DFT results

We ran SevenNet-0 (machine-learned potential) on monoclinic GeSi7 (Cm) (input geometry with Cm symmetry) and found that its enthalpy of formation is 0.0 eV/atom.
When orthorhombic Ni3VSi8 (Cmmm) is calculated with r2SCAN meta-GGA, the density of states within about 0.4 eV of the Fermi energy is 0.387 states/eV per atom.
When a 2D form of ZnMgCl4 is calculated with PW91, the E_vac − E_VBM is 8.0 eV.
When monoclinic MoWN2 (Cc) ((010)-plane biaxial strain: +1%) is calculated with TPSS, the density of states within about 0.4 eV of the Fermi energy is 0.353 states/eV per atom.
We ran DFT-LDA on trigonal MoVSTe3 (P3m1) and found that its net spin moment is 0.1 μB/atom.
When zinc-blende GaP (F-43m) is calculated with GFN1-xTB (tight binding), the G_VRH is 39.49 GPa, the E_VRH is 99.42 GPa, the c11 is 105.5 GPa, the c12 is 50.24 GPa, the c44 is 50.15 GPa and the isotropic Poisson ratio (VRH) is 0.259. Measurements on it find a shear modulus of 56.5 GPa, a Young's modulus of 142 GPa, a C11 of 141.2 GPa (cubic ZnS structure), a C12 of 62.53 GPa (single crystal, 300 K), a C44 of 70.47 GPa (single crystal, 300 K) and a Poisson's ratio of 0.244 (isotropic average of measured elastic constants).
We ran DFT-LDA on fluorite-type cobalt disilicide and found that its mean atomic volume is 12 A^3/atom. When CoSi2 (Fm-3m) is measured, the volume is 12.87 Å³/atom (diffraction).
We ran rev-vdW-DF2 on α-tin monoselenide and found that its electron effective mass is 0.15 mₑ.
When rhombohedral Mn4Ni3PbO12 (R-3) is calculated with r2SCAN meta-GGA, the maximum local spin moment is 3.750 μB.
We ran SevenNet-l3i5+D3(BJ) (machine-learned potential) on K4SbTaO6 (P3) and found that its B_0 is 43 GPa.
When trigonal RuTaN2 (P-3m1) is calculated with PET-OMat-S (machine-learned potential) (remark: without LO-TO splitting), the highest phonon wavenumber at q = 0 (without LO–TO splitting) is 570 1/cm.
When hexagonal W2SSe3 (P-6m2) is calculated with rev-vdW-DF2, the enthalpy of formation is -0.6 eV/atom.
When NaLaHf2Te6 (Amm2) is calculated with r2SCAN meta-GGA, the density of states within about 0.2 eV of the Fermi energy is 0.078 states/eV per atom.
When orthorhombic GaInPAs (Pmm2) (-1.2% axial strain in the [010] direction) is calculated with SevenNet-l3i5+D3(BJ) (machine-learned potential) (remark: without LO-TO splitting), the highest phonon wavenumber at q = 0 (without LO–TO splitting) is 334 1/cm.
We ran DFT (PBE) on MgCoO2 (Cm) (remark: not the ground state) and found that its maximum local spin moment is 2.352 μB.
We ran DFT (PBEsol) on hexagonal SrCa3 (P63/mmc) (at the lattice parameters of Ba3Sr) (remark: doubtful) and found that its density of states within about 0.2 eV of the Fermi energy is 1.255 states/eV per atom.